Calculated properties

At the PBEsol level, magnesium cyanamide [R-3m, No. 166] (-0.5% biaxial strain parallel to (11-20)) shows an E_strained − E_unstrained of 0.575 meV/atom and an average of the two in-plane principal stresses (tension taken as positive) of -1.455 GPa.
According to HSE06, CsGaSe2 [C2/c] has a calculated energy gap of 3.50 eV.
At the PET-MAD-S 1.6 (machine-learned potential) level, BaSrIn [F-43m, No. 216] shows a polycrystalline longitudinal sound velocity of 2.750 km/s, a polycrystalline shear wave velocity of 1.616 km/s and a Debye temperature ΘD from the average sound velocity of 145.8 K.
At the r2SCAN level, Tl4InP3S3 [Pmm2, No. 25] shows a mean interatomic distance between thallium and its 4 nearest neighbouring atoms of 2.590 Å.
At the TM level, TiHf2CN2 [I4mm, No. 107] (cell parameters taken from TiNb2CN2) shows a density of states within about 0.2 eV of the Fermi energy of 0.286 states/eV per atom.
At the r2SCAN level, Rb2PdSeS [C2/m] shows a Γ-point frequency of the computational cell's topmost phonon branch of 289.1 cm^-1 and a mixing energy relative to Rb2PdS2 and Rb2PdSe2 in the Immm structure of 5.943 meV/atom.
At the HSE06 level, monoclinic gallium(III) sulfide [Cc, No. 9] (-1.5% [010] uniaxial strain) (remark: without LO-TO splitting) shows a highest optical phonon frequency at Γ of 411 cm^-1. In experiments on unstrained Ga2S3 (Cc), the highest zone-centre phonon is 407 cm⁻¹ (powder, Raman scattering).
According to rVV10, Zr2TiS3H3Cl3 [Cm, No. 8] has a lowest q = 0 optical phonon frequency ν_opt (minus sign if imaginary) of 130.1 cm^-1.
According to PBEsol+DMFT, MgNi2In [P6_3/mmc, No. 194] has a maximum long-time d-shell magnetic moment in the paramagnetic phase of 0.086 Bohr magnetons, a max. instantaneous d moment of 0.934 Bohr magnetons and a mass enhancement factor of 1.338.
At the LDA level, ordered SiSe1.75S0.25 [P3m1, No. 156] (remark: doubtful: the gap is so narrow that the bands may be inverted) shows an average electron effective mass of 0.38 mₑ.
According to HSE06, Y6NbO12 [R-3, No. 148] has a density of states within about 0.4 eV of the Fermi energy of 0.454 states/eV per atom.
According to r2SCAN, La2Fe2Si2C [C2/m, No. 12] has a mean interatomic distance between silicon and its 3 nearest neighbouring atoms of 2.278 Å.
According to HSE06, Ge2SSeTe2 [Imm2] has a density of states within about 0.2 eV of the Fermi energy of 0.416 states/eV per atom.
At the HSE06 level, calcium nitride bromide [R3m, No. 160] shows a calculated energy gap of 3.56 eV.
At the PET-OMat-S+D3(BJ) (machine-learned potential) level, Sn7GeAs8Se8 [P2] shows a lowest q = 0 optical phonon frequency ν_opt (minus sign if imaginary) of 23.33 cm^-1.
According to PET-MAD-S 1.6 (machine-learned potential), Ba2Ta2O7 [Cmcm, No. 63] (under an applied pressure of 20 GPa) has a volume per atom of 12.7 Å³/atom.